First-principles data

crystal & symmetry & system & lab value & functional & remark & result \\
\hline
Fe$_{6}$B$_{2}$Ge & No. 71 & Al$_\text{B}$ (next to 1 B and 8 Fe), 1-in-8 replacement & - & PBEsol & - & length of lattice vector a 6.647 Å; unit-cell edge length b 6.957 Å; lattice constant c 7.810 Å; mean distance between the dopant and its 9 nearest neighbours 2.276 Å; change in average atomic volume 3.497 % \\
EuGe2-type BaSi$_{2}$ & - & - & a = 4.061, c = 5.293 Å (polycrystal, powder XRD), density = 4.26 g/cm³ (high-pressure form, EuGe2 type) & r2SCAN & - & length of lattice vector a 4.054 Å; lattice constant c 5.378 Å; density 4.198 g/cm^3; average nearest-neighbor distance 2.731 Å; shortest interatomic distance d$_{min}$ 2.440 Å \\
TaAl$_{7}$ & No. 225 & - & - & r2SCAN & - & length of lattice vector a 8.000 Å \\
Ti3W4 & R-3m & - & - & r2SCAN & - & length of lattice vector a 4.498 Å; lattice constant c 19.21 Å; density 13.01 g/cm^3; average nearest-neighbor distance 2.718 Å; shortest interatomic distance d$_{min}$ 2.682 Å \\
NiAs-type ScTe & P63/mmc & Mg substituting for Sc, 5.56% Mg & - & r2SCAN & - & length of lattice vector a 4.181 Å; lattice constant c 6.834 Å; mean distance between the dopant and its 6 nearest neighbours 2.946 Å; change in average atomic volume 0.222 % \\
ZrTeSe$_{4}$ & No. 12 & - & - & HSE06+D3 & - & length of lattice vector a 14.19 Å; unit-cell edge length b 3.838 Å; lattice constant c 6.781 Å; density 5.460 g/cm^3; average nearest-neighbor distance 2.707 Å; conventional unit-cell parameter β 118.2 ° \\
Mn$_{2}$CoNi & No. 119 & Zn$_\text{Mn}$ (site 1 of 2), 1-in-16 replacement & - & PBEsol & doubtful & length of lattice vector a 3.476 Å; lattice constant c 7.054 Å; mean distance between the dopant and its 12 nearest neighbours 2.493 Å; change in average atomic volume -0.525 % \\
Zr2Pt9Sn & P4/mmm & Cu substituting for Pt (site 2 of 4), 1 in 18 & - & r2SCAN & - & length of lattice vector a 4.007 Å; lattice constant c 12.11 Å; mean distance between the dopant and its 12 nearest neighbours 2.828 Å; change in average atomic volume -0.525 % \\
SrIrZn2 & R3m & Y substituting for Sr, 1 in 8 & - & r2SCAN & - & length of lattice vector a 4.347 Å; lattice constant c 15.94 Å; mean distance between the dopant and its 11 nearest neighbours 3.214 Å; change in average atomic volume -1.550 % \\
Zr$_{5}$Ga$_{3}$ & No. 193 & Ti$_\text{Zr}$ (8-fold site), 1-in-20 replacement & - & r2SCAN & - & length of lattice vector a 8.078 Å; lattice constant c 5.715 Å; mean distance between the dopant and its 8 nearest neighbours 2.813 Å; change in average atomic volume -1.037 % \\
MgScSe2 & P-3m1 & - & - & r2SCAN & - & length of lattice vector a 3.859 Å; lattice constant c 19.03 Å \\
AlB$_{2}$ & No. 191 & Sn$_\text{Al}$, 1-in-8 replacement & - & r2SCAN & - & length of lattice vector a 3.016 Å; lattice constant c 3.420 Å; mean distance between the dopant and its 12 nearest neighbours 2.531 Å; change in average atomic volume 6.281 % \\